Computed values

Ba2ScO3Cl (space group P4/nmm) was studied in PBEsol, where its static dielectric constant equals 18.0.
Within PBEsol, MgIn2Se2Te2 (space group C2) (remark: doubtful) is found to have a static dielectric constant of 11.4.
Within r²SCAN, AgAlSiS4 (space group I-4) ((001) biaxial strain, ε = +0.5%) is found to have a static dielectric constant of 7.4.
Ca2PtO4 (space group Imma) was studied in PBEsol (remark: doubtful), where its static dielectric constant equals 9.7.
Within PBEsol, MgHgZn2S4 (space group I-42m) is found to have a static dielectric constant of 10.2.
ZrSi3C4 (space group P-4m2) was studied in r²SCAN (remark: doubtful), where its static dielectric constant equals 14.3.
Within PBEsol, Cu2TiF6 (space group P-31m) (remark: doubtful) is found to have a static dielectric constant of 17.2.
Al2GeSe (space group I-42d) ((001) biaxial strain, ε = +1%) was studied in PBEsol (remark: doubtful), where its static dielectric constant equals 14.2.
Mg2HgZnTe2Se2 (space group Pmm2) was studied in LDA (remark: doubtful), where its static dielectric constant equals 11.3.
Within PBEsol, cubic RbMgCl3 is found to have a static dielectric constant of 9.6.
Within PBEsol, BaSiO3 (space group R-3m) (-4.5% strain applied along the [1-100] axis) is found to have a static dielectric constant of 18.4. As measured, unstrained BaSiO3 (P212121) has a static permittivity of 11.1 (polycrystal, 92.4% dense, Hakki-Coleman resonator).
LuHfSbO6 (space group P312) was studied in r²SCAN, where its static dielectric constant equals 15.2.
AgBS2 (space group I-42d) was studied in PBEsol, where its static dielectric constant equals 9.9.
Within PBEsol, GeS2 (space group Fdd2) (under +1.5% shear between [001] and [010]) is found to have a static dielectric constant of 7.0.
MgZn3Si2S8 (space group R-3m) was studied in PBEsol (remark: doubtful), where its static dielectric constant equals 19.1.
Cs2NaRhCl6 (space group Fm-3m) was studied in PBEsol (remark: doubtful), where its static dielectric constant equals 7.1.